DFT results

CoCl2 (cobalt chloride), Co_Cl^{×} in a sheet, 36-atom cell by PBE (remark: doubtful) => ionisation energy 6.0 eV
La2O2Se (lanthanum oxyselenide) (space group P-3m1), (11-20) surface, 8.1 Å film by PBE+D3(BJ) => ionisation energy 4.0 eV
InP (indium phosphide), (110) surface, 10.4 Å film by PBEsol => ionisation energy 5.2 eV [observed: ionisation energy 5.69 eV ((110) face, photoelectric threshold)]
W2Se3Te (space group Pmc21), 2D form, 2 layers by PBE+D3(BJ) (remark: doubtful) => ionisation energy 5.1 eV
(10-10)-oriented w-boron nitride surface (space group P63mc), 8.9 Å film by PBE => ionisation energy 6.3 eV
Hf2ZrS6, sheet by LDA => ionisation energy 6.5 eV
WAsBr, 2D form, under +2% of biaxial strain in its plane by vdW-DF-cx (remark: doubtful) => ionisation energy 6.1 eV
BiSbSTe2 (space group R3m), sheet, 1 layer by PBE+D3(BJ) (remark: doubtful) => ionisation energy 6.0 eV
(0001)-oriented beta-tin nitride surface, 8.6 Å film by PBE => ionisation energy 5.7 eV [observed: Sn3N4 (Fd-3m): ionisation energy 5.9 eV (film)]
(100)-oriented AlSc4N5 surface (space group I4/m), 13.9 Å film by vdW-DF-C09 => ionisation energy 3.5 eV
SiO2, (001) film, about 9 Å thick by r2SCAN => ionisation energy 8.5 eV
MoSeTe, 2D form by optB88-vdW (remark: doubtful) => ionisation energy 5.1 eV
(110)-oriented rock-salt strontium selenide surface (space group Fm-3m), 19.7 Å film by HSE06@PBE => ionisation energy 4.7 eV
(11-20)-oriented MgZnO2 surface (space group R-3m), 6.1 Å film by PBE => ionisation energy 4.9 eV
(11-20)-oriented Al4P3As surface (space group R3m), 5.9 Å film by PBE+D3(BJ) => ionisation energy 5.5 eV
CdI2-type magnesium iodide (space group P-3m1), 2D form, 1 layer by r2SCAN+D3(BJ) => ionisation energy 6.7 eV
(11-20)-oriented CdZn2O3 surface (space group P3m1), 10.1 Å film by PBEsol+D3 => ionisation energy 5.7 eV
K2Au2GeSe4, slab cut parallel to the (010) plane, about 10 Å thick (on the ordered crystal's own axes), with Te for the outermost Se by HSE06@PBE => ionisation energy 5.6 eV
LiGaS2 (lithium thiogallate) (space group R3m), (11-20) surface, 9.0 Å film by PBE => ionisation energy 5.9 eV
InGaSeTe (space group R3m), 2D form, 1 layer by SCAN (remark: doubtful) => ionisation energy 5.3 eV
(110)-oriented anatase-type zirconia surface, 5.7 Å film by revPBE => ionisation energy 6.6 eV
W3S4Se2 (space group Cm), 2D form, 3 layers by LDA (remark: doubtful) => ionisation energy 4.6 eV
wurtzite MgSe (space group P63mc), (11-20) surface, 6.3 Å film by HSE06@PBE => ionisation energy 6.7 eV
SnGeBi4Te8 (space group C2/m), 2D form, 1 layer by PW91 => ionisation energy 4.8 eV